DFT results

Crystal; Symmetry; System; Theory; Result
Cu7Ag; Pmmm; interstitial Cu; DFT-r2SCAN; "binding energy for single-Cu insertion -2.13 eV; ΔV_rel(Cu_i) 21.3 Å3; change in total magnetization of the cell upon insertion of one Cu atom 0.00 Bohr magnetons"
LiNi4Cu7; P-1; -; DFT-r2SCAN; magnetization M 0.00 μB/atom
beta-NaCaAlF₆; -; -; a hybrid's calculation of manganese's light (HSE06 ΔSCF on r2SCAN+U's structure, scaled to measurement); emission energy E_em of Mn²⁺ 2.447 eV
Ga₃SiCN₃ (010); No. 31; -; DFT-r2SCAN; specific surface energy 2.08 J m-2
Fe31Si; Fm-3m; -; DFT-r2SCAN; formation enthalpy -0.03 eV/atom
W₂NiP₃; No. 12; -; DFT-r2SCAN; magnetization M 0.00 μB/atom
YMn₁₅Ni₁₆; No. 225; -; DFT-r2SCAN; formation enthalpy -0.26 eV/atom
NbS; No. 225; without spin polarization; DFT-r2SCAN; formation enthalpy -0.60 eV/atom
K2S; P63/mmc; -; r2SCAN+rVV10; magnetization M 0.00 μB/atom
KGaSi₂O₆; No. 88; -; r2SCAN+rVV10; atomic volume 14.7 Å3/atom
Ta₂Nb₅; No. 139; -; r2SCAN+rVV10; magnetization M 0.00 μB/atom
Ga₂GeS; No. 122; -; evGW0; calculated band gap E_g 1.60 eV